First-principles data

Crystal & Space group & Case & experiment & Method & Remark & Result \\
\hline
alpha-LiGaO2 & R-3m & - & LiGaO2 (Pna21): volume = 10.75 Å³/atom (diffraction) & DFT-PBEsol & - & average volume per atom 8.8 Å³/atom \\
AlAg2InO4 & P-3m1 & - & - & DFT (LDA) & - & computed E$_{g}$^dir 1.437 eV \\
Cu$_{4}$Mg$_{2}$SiGeS$_{8}$ & Pm & - & - & r²SCAN+rVV10 & - & average volume per atom 18.8 Å³/atom \\
SrCa$_{2}$As$_{2}$ & P$\bar{3}$m1 & biaxially strained by -1.2% in the (0001) plane & - & r²SCANh & - & computed electronic band gap 2.45 eV \\
CdAt$_{2}$ & R$\bar{3}$m & under 0.5 GPa & - & HSE06+D3 & without LO-TO splitting & top zone-centre optical mode 123 cm⁻¹ \\
V$_{3}$Zn$_{6}$Al$_{2}$Ga & C2/m & biaxially strained by -1.5% in the (001) plane & - & DFT-PBEsol & - & lowest zone-centre optic mode frequency (negative when imaginary) 122.4 cm⁻¹ \\
tau-MnAl & P4/mmm & biaxially strained by -2.4% in the (110) plane & - & SevenNet-l3i5 (machine-learned potential) & - & energy relative to the unstrained structure 8.999 meV per atom; average in-plane stress (tensile positive) -4.705 GPa \\
HfTaPt$_{10}$ & C2/m & biaxially strained by -3% in the (001) plane & - & DFT-PBEsol & - & lowest zone-centre optic mode frequency (negative when imaginary) 70.24 cm⁻¹ \\
LuNbO$_{4}$ & P2/c & - & - & DFT (r2SCAN) & - & lowest zone-centre optic mode frequency (negative when imaginary) 111.6 cm⁻¹; Tr(κ$_{L}$)/3 at 300 K 5.733 W/m-K; average lattice thermal conductivity of the isotopically pure crystal at 300 K 5.735 W/m-K \\
BaCaLi$_{2}$P$_{2}$ & P$\bar{3}$m1 & - & - & DFT (r2SCAN) & - & density 3.183 g/cm3; ⟨d$_{NN}$⟩ 2.758 Å; length of lattice vector a 4.413 Å; c-axis length 7.832 Å; Li-site bond length averaged over the 3 nearest neighbours 2.563 Å \\
Mg2YFe2 & I4/mmm & - & - & hybrid DFT (HSE06) & doubtful & average volume per atom 21.4 Å³/atom \\
Zr$_{6}$NiGa$_{2}$ & P$\bar{6}$2m & under 2 GPa & - & DFT (r2SCAN) & - & length of lattice vector a 7.778 Å; c-axis length 3.366 Å; density 7.019 g/cm3; ⟨d$_{NN}$⟩ 2.764 Å; distance from zirconium to the closest atom in its first coordination shell 2.591 Å; maximum first-shell bond length around zirconium 3.366 Å \\
CaLaPb$_{6}$ & Fm$\bar{3}$m & - & - & r²SCAN-L & - & N(E) within ~0.4 eV of E$_{F}$ 0.532 states/eV per atom \\
Ga$_{4}$Ge$_{4}$Te$_{3}$S & Pm & - & - & rVV10 & - & bulk modulus K 32 GPa \\
MgCd$_{3}$S$_{2}$Se$_{2}$ & R3m & biaxially strained by +1% in the (0001) plane & - & hybrid DFT (HSE06) & - & average volume per atom 21.2 Å³/atom \\
CuSnBi & F$\bar{4}$3m & - & - & DFT-PBEsol & - & average volume per atom 23.7 Å³/atom \\
AgIn$_{2}$PSe$_{2}$ & I$\bar{4}$m2 & biaxially strained by +0.5% in the (001) plane & - & optPBE-vdW & - & average volume per atom 28.6 Å³/atom \\
InAu$_{2}$Sb & R$\bar{3}$m & - & - & r²SCAN+rVV10 & - & N(E) within ~0.2 eV of E$_{F}$ 0.424 states/eV per atom; avg. Fermi velocity v$_{F}$ 11.34 10⁵ m/s \\
LaSi$_{2}$TaO$_{8}$ & I$\bar{4}$m2 & - & - & DFT (r2SCAN) & - & E$_{f}$ -3.08 eV per atom \\
TaTi3CN & Cm & - & - & DFT (LDA) & doubtful: it includes the strain energy of another functional's geometry & E$_{f}$ -1.05 eV per atom \\
Mg$_{2}$CdSe$_{2}$Te & Cmc2$_{1}$ & - & - & DFT (r2SCAN) & - & maximum first-shell bond length around magnesium 2.791 Å \\
BaCuSn2Ge & I4mm & - & - & hybrid DFT (HSE06) & - & average volume per atom 24.9 Å³/atom \\
Sr$_{2}$PdPtP$_{2}$ & Pc & - & - & MACE-MPA-0 (machine-learned potential) & - & bulk modulus K 78 GPa \\
delafossite CuAlO$_{2}$ & R$\bar{3}$m & under biaxial strain of +3% in the (10$\bar{1}$0) plane, other dimensions fixed & unstrained CuAlO2 (rhombohedral delafossite, R-3m): highest zone-centre phonon = 767.2 cm⁻¹ (Raman spectroscopy) & DFT (LDA) & without LO-TO splitting & top zone-centre optical mode 702 cm⁻¹ \\
MgZn5SSe5 & Pm & - & - & DFT (r2SCAN) & - & total (electronic + ionic) dielectric constant 8.9 \\
Y$_{2}$NiZnC & P4/mmm & - & - & DFT (r2SCAN) & - & E$_{f}$ -0.41 eV per atom \\
FrRbK$_{2}$OCl$_{2}$ & I4mm & - & - & SCAN+rVV10 & doubtful & hole effective mass (harmonic mean over directions) 1.620 m_e \\
Na$_{2}$PtI$_{6}$ & R$\bar{3}$ & +1.5% axial strain in the [11$\bar{2}$0] direction & - & r²SCAN+D3(BJ) & without LO-TO splitting & top zone-centre optical mode 177 cm⁻¹ \\
CoRhF6 & R-3 & - & - & hybrid DFT (HSE06) & - & net spin moment 0.50 μB per atom \\
Nb8Ag & I4/mmm & -1% biaxial strain in the (001) plane & - & DFT (r2SCAN) & - & N(E) within ~0.2 eV of E$_{F}$ 0.923 states/eV per atom; energy relative to the unstrained structure 2.658 meV per atom; average in-plane stress (tensile positive) -2.485 GPa \\
Mg$_{3}$ZnGe$_{2}$O$_{8}$ & P$\bar{3}$m1 & - & - & SCAN+rVV10 & doubtful: it includes the strain energy of another functional's geometry & E$_{f}$ -2.37 eV per atom \\
Ba$_{2}$MgRh & R3m & - & - & optB88-vdW & - & E$_{f}$ -0.27 eV per atom \\